Calculated properties

formula, space group, case, theory, remark, result, experimental value
Lu2FeCoC2, "Pmmm, No. 47", "(100)-plane biaxial strain: +2.4%, cell clamped out of plane", DFT (PBEsol), -, magnetic moment 0.27 μB per atom, -
NbSeTe, "P63mc, No. 186", -, rev-vdW-DF2, -, crystal density 6.764 g/cm3; nearest-neighbor distance averaged over all atoms 2.673 Å; unit-cell edge length a 3.556 Å; lattice constant c 13.43 Å; mean distance between the niobium site and the 6 closest atoms 2.708 Å, -
rutile-type TaO2, -, -, DFT (LDA), -, DOS near EF (about ±0.2 eV) 0.391 states/eV per atom, -
Na2S, "P63/mmc, No. 194", at a pressure of 4 GPa, PBEsol+D3(BJ), -, effective mass of electrons 0.25 m_0, -
fluorite-type NiSi2, -, (110) plane strained biaxially by -0.8%, PET-OMAD-S (machine-learned potential), -, cell volume per atom 13.0 Å^3/atom, unstrained NiSi2 (Fm-3m): volume 13.17 Å³/atom (diffraction)
WCrO6, P4mm, -, DFT (PBE), -, crystal density 4.958 g/cm3; nearest-neighbor distance averaged over all atoms 1.732 Å; unit-cell edge length a 5.134 Å; lattice constant c 4.216 Å; mean distance between the chromium site and the 5 closest atoms 1.756 Å, -
Pd4Co2Si3, "Amm2, No. 38", FM state, DFT (r2SCAN), doubtful: it includes the strain energy of another functional's geometry, ΔEf -0.50 eV atom⁻¹, -
ordered RuGe0.2Si0.8, "R-3m, No. 166", -, DFT (PBE), -, DOS near EF (about ±0.2 eV) 0.148 states/eV per atom, -
PtGe3Se3Te, "P4/mmm, No. 123", +2% [110] uniaxial strain, DFT (r2SCAN), -, cell volume per atom 21.7 Å^3/atom, -
NbV3O8, C2/m, -, SCAN, -, magnetic moment 0.33 μB per atom, -
Al2B2N3Sb, "R3m, No. 160", -, PBE+D3(BJ), -, DOS near EF (about ±0.2 eV) 0.106 states/eV per atom, -
Al5InSb6, "P31m, No. 157", (0001) plane strained biaxially by -2%, DFT (LDA), -, E_strain 9.120 meV atom⁻¹; mean biaxial stress (tension positive) -2.529 GPa, -
Li2AuSn, "F-43m, No. 216", (111) plane strained biaxially by -2.4%, SevenNet-l3i5 (machine-learned potential), -, E_strain 5.891 meV atom⁻¹; mean biaxial stress (tension positive) -2.286 GPa, -
B4 ZnO, -, -, PBE+D3(BJ), -, cell volume per atom 12.2 Å^3/atom, "volume 11.90 Å³/atom (298 K, diffraction)"
MgHg2BeS4, P3m1, -, DFT (PBEsol), doubtful: the gap is so narrow that the bands may be inverted, hole effective mass (harmonic mean over directions) 0.273 m_0, -
Cd4MnSe5, R3m, -, DFT (PBEsol), -, magnetic moment 0.50 μB per atom, -
ErNi4Au, "F-43m, No. 216", -, DFT (r2SCAN), -, DOS near EF (about ±0.2 eV) 1.560 states/eV per atom; spin polarization around the Fermi energy -81.94 %; max. atomic spin moment ms 2.766 μ_B, -
BaSrTi2O6, Amm2, -, DFT (PBEsol), -, effective mass of electrons 0.63 m_0, -
Sn4SSeTe2, P2/m, +3% biaxial strain in the (001) plane, DFT (r2SCAN), -, cell volume per atom 29.5 Å^3/atom, -
MnFeCo2Ni4, "Pmm2, No. 25", +1.2% [001] uniaxial strain, MEAM (force field), -, cell volume per atom 11.3 Å^3/atom, -
NbAg, "P4/mmm, No. 123", -, MACE-MPA-0 (machine-learned potential), -, cell volume per atom 17.7 Å^3/atom, -
Cd2SeTe, R3m, -2.4% biaxial strain in the (0001) plane, HSEsol, -, computed energy gap 0.79 eV, -
BaSb2, "Pa-3, No. 205", -, DFT (LDA), doubtful: it includes the strain energy of another functional's geometry, ΔEf -0.17 eV atom⁻¹, -
RuCoIrPtSi8, Pmm2, -2.4% biaxial strain in the (001) plane, DFT (PBEsol), -, cell volume per atom 14.4 Å^3/atom, -